Simulation summary

[r²SCAN+rVV10] SnMnS2 in Pmn2_1, No. 31: volume = 23.0 Å³/atom
[r2SCAN meta-GGA] Al4GeC2 in P21: volume = 16.4 Å³/atom
[HSEsol] Na7K2Sb3 in P-3m1, No. 164: volume = 27.3 Å³/atom
[r2SCAN meta-GGA] Hf2Ag2O5 in C2/m, No. 12, spin-paired calculation: volume = 14.5 Å³/atom
[r2SCAN meta-GGA] AuCu2CoReGe in P2_1/m, No. 11: volume = 13.7 Å³/atom
[HSE06 hybrid DFT] Cr7Ni6LaO18 in R-3, No. 148: volume = 9.9 Å³/atom
[r²SCAN+U+rVV10] VBi2O4 in P2/m, No. 10: volume = 17.5 Å³/atom
[r2SCAN meta-GGA] WNb3C4 in R-3m, No. 166: volume = 11.2 Å³/atom
[r2SCAN meta-GGA] Ti11Mn8SnH8 in C2/m: volume = 11.8 Å³/atom
[r²SCAN+U] Ga2PbBaO5 in P2, No. 3, spin-paired calculation: volume = 15.2 Å³/atom
[r2SCAN meta-GGA] CoKCsH3 in P-1, No. 2: volume = 22.9 Å³/atom
[r2SCAN meta-GGA] BaAg3P in P3m1: volume = 22.8 Å³/atom
[r2SCAN meta-GGA] SnRhNa2O6 in P2_1/c, No. 14: volume = 11.3 Å³/atom
[r2SCAN meta-GGA] Ca3AsP in Ibca, No. 73: volume = 31.2 Å³/atom
[r2SCAN meta-GGA] Ga2CoFe in P4/mmm, No. 123: volume = 12.2 Å³/atom
[r²SCAN+rVV10] IrSe2 in Pa-3: volume = 18.3 Å³/atom; vs experiment: IrSe2 (Pnma): volume = 19.35 Å³/atom (diffraction)
[r2SCAN meta-GGA] Sc4B3Bi in P3m1, No. 156: volume = 17.7 Å³/atom
[r2SCAN meta-GGA] IrIn2O5 in P-1, No. 2: volume = 12.5 Å³/atom
[r2SCAN meta-GGA] AuGeN in R-3m, No. 166: volume = 14.6 Å³/atom
[r2SCAN meta-GGA] Co3Sc4B4 in P6/mmm, No. 191: volume = 12.5 Å³/atom
[r²SCAN+U] InNiBaO4 in P3, No. 143: volume = 12.9 Å³/atom
[r2SCAN meta-GGA] SnZrGe2 in Cmcm, No. 63: volume = 20.9 Å³/atom
[r2SCAN meta-GGA] RuHfZnO6 in P4_2nm, No. 102: volume = 11.4 Å³/atom
[r2SCAN meta-GGA] YNbCo in Pnma: volume = 19.1 Å³/atom
[r²SCAN+rVV10] PdNi2Fe2As4 in P4/mmm, No. 123: volume = 14.8 Å³/atom
[r²SCAN+rVV10] In3CuSb2Te2 in P-4m2, No. 115: volume = 32.2 Å³/atom
[r²SCAN+U] Ru2O5 in C2/c, No. 15: volume = 10.7 Å³/atom
[r2SCAN meta-GGA] Al2WO5 in P21/c: volume = 9.5 Å³/atom
[r2SCAN meta-GGA] PtLaP in P6_3/mmc, No. 194: volume = 21.2 Å³/atom
[r²SCAN+U] NbNi3O6 in P-3m1, No. 164: volume = 10.9 Å³/atom
[r²SCAN+rVV10] IrNbAlTe5 in Pnma, No. 62: volume = 26.9 Å³/atom
[r2SCAN meta-GGA] SrRu2Si in I4/mmm: volume = 19.7 Å³/atom